Calculated properties

We ran rev-vdW-DF2 on trigonal GeSiCSn in P3m1, #156 and found that its atomic volume is 18.9 Å3/atom.
When rhombohedral GaAlO3 in R32, #155 is calculated with DFT-PBE, the atomic volume is 9.5 Å3/atom.
We ran DFT-PBEsol on cubic FeCuMn4O8 in F-43m, #216 and found that its atomic volume is 9.7 Å3/atom.
We ran PET-OMAD-S (machine-learned potential) on monoclinic NiCu5 in C2/m, #12 (+2% (001) biaxial strain) and found that its atomic volume is 11.4 Å3/atom.
When hexagonal SrCuP in P63/mmc, #194 is calculated with DFT-PBE, the atomic volume is 21.1 Å3/atom.
When hexagonal Si3P4 in P63/m, #176 is calculated with PBE+D3, the atomic volume is 21.6 Å3/atom.
We ran PET-OMAD-S (machine-learned potential) on tetragonal Sr2PbSn3O9 in P4/mmm, #123 (at 4.5 GPa) and found that its atomic volume is 13.1 Å3/atom.
We ran DFT-PBEsol on monoclinic SbGa3PAs3 in Pm, #6 and found that its atomic volume is 22.7 Å3/atom.
We ran DFT-PBE on monoclinic ZrVC2 in C2/m, #12 and found that its atomic volume is 11.0 Å3/atom.
When tetragonal BaSrTi2O6 in I4mm, #107 is calculated with rigid-ion Morse (force field) (remark: doubtful), the atomic volume is 12.5 Å3/atom.
We ran DFT-PBE on hexagonal NbN in P63mc, #186 and found that its atomic volume is 13.2 Å3/atom. Measurements on NbN (Fm-3m) find a volume of 10.52 Å³/atom (diffraction).
We ran SevenNet-l3i5 (machine-learned potential) on monoclinic Mg2GeSiN4 in Pc, #7 and found that its atomic volume is 11.5 Å3/atom.
We ran DFT (LDA) on β-quartz SiO2 and found that its atomic volume is 13.5 Å3/atom. When SiO2 (P6222) is measured, the volume is 13.23 Å³/atom (diffraction).
When tetragonal CuO in P42/mmc, #131 (uniaxial strain ε = -1.2% along [001]) is calculated with LAK, the atomic volume is 11.2 Å3/atom. Experiment gives unstrained CuO (C2/c) a volume of 10.11 Å³/atom (diffraction).
We ran DFT-PBEsol on zinc-blende HgSe (+4.5% (001) biaxial strain) and found that its atomic volume is 29.5 Å3/atom. In the lab, unstrained HgSe (F-43m) shows a volume of 27.98 Å³/atom (diffraction).
When tetragonal SnGe2S3 in P4/mmm, #123 is calculated with DFT-PBEsol, the atomic volume is 20.7 Å3/atom.